DFT results

rhombohedral ordered CdS0.4Se0.6 (space group No. 160), biaxially strained by +0.5% in the (0001) plane by HSE => calculated E_g (direct) 1.536 eV, strain energy 0.397 meV/atom, avg. in-plane stress (+ = tension) 0.461 GPa
anatase HfO2 (space group I41/amd) by PBE0 => calculated E_g (direct) 7.123 eV [measured: HfO2 (phase not stated): smallest direct gap = 5.9 eV]
monoclinic Zn2Y2Cu2As3P (space group No. 8), biaxially strained by -1% in the (001) plane by HSE => calculated E_g (direct) 0.377 eV, strain energy 1.690 meV/atom, avg. in-plane stress (+ = tension) -1.405 GPa
monoclinic Be2Sn2P3As (space group No. 5), biaxially strained by -2.4% in the (001) plane by HSE => calculated E_g (direct) 1.507 eV
monoclinic AgInS2O8 (space group No. 12) by HSE03 => calculated E_g (direct) 4.489 eV
orthorhombic MgCdSeTe (space group No. 24) by HSE => calculated E_g (direct) 2.146 eV
BaAu2TiTe4 (space group I222) by HSE => calculated E_g (direct) 1.415 eV, directionally averaged hole effective mass (harmonic mean) 0.443 m_e
Ca4PbO5 (space group I4), on the lattice of Sr4PbO5 by GGA-PBEsol => calculated E_g (direct) 2.871 eV
tetragonal Tl2CaGeS4 (space group No. 121) by GW (G0W0 from HSE06) => calculated E_g (direct) 2.162 eV
tetragonal ordered Mg0.5Cd0.5Te (space group No. 115) by GLLB-SC => calculated E_g (direct) 2.549 eV
K5H4Br (space group Immm), on the lattice of K5H4Cl by HSE => calculated E_g (direct) 4.704 eV
delafossite copper aluminum oxide (space group No. 166), +1.5% biaxial strain in (10-10), no Poisson relaxation by PBE0 => calculated E_g (direct) 4.848 eV
rhombohedral Mg2HgZn2Te5 (space group No. 160), under +4.5% shear between [0001] and [11-20] by DD-r2SCANH => calculated E_g (direct) 1.729 eV
LiAgGa2S4 (space group I-4) by SG4 => calculated E_g (direct) 2.019 eV
rhombohedral Ca2ScBiO6 (space group No. 148) by HSE => calculated E_g (direct) 4.275 eV, directionally averaged hole effective mass (harmonic mean) 1.211 m_e, G_Hill 73.96 GPa, E_VRH 187.4 GPa, elastic tensor component C11 272.3 GPa, elastic tensor component C12 115.3 GPa
RuAl2 (space group Fddd), +1.5% uniaxial strain along [010] by LAK => calculated E_g (direct) 1.353 eV
zircon-type ScVO4 (space group I41/amd), at 4 GPa by HSE => calculated E_g (direct) 4.282 eV [measured: ScVO4 (I41/amd) at ambient pressure: optical gap = 3.49 eV (77 K, lowest band of the luminescence excitation spectrum)]
NaRb2TlI6 (space group R-3) by DFT-LDA => calculated E_g (direct) 0.571 eV
tetragonal Rb2GeF4Br2 (space group No. 139), biaxially strained by +2.25% in the (100) plane by r2SCAN+rVV10 => calculated E_g (direct) 4.546 eV
tetragonal FrInO2 (space group No. 122), +2% uniaxial strain parallel to [100] by HSE => calculated E_g (direct) 3.028 eV
tetragonal BaLuO2Cl (space group No. 99) by HSE => calculated E_g (direct) 4.903 eV
monoclinic AlGaV2O8 (space group No. 8) by HSE => calculated E_g (direct) 3.866 eV
triclinic Zn2Cd2SeS3 (space group No. 1) by WC => calculated E_g (direct) 1.040 eV
tetragonal KNa2CuO2 (space group No. 139) by DD-r2SCANH => calculated E_g (direct) 5.370 eV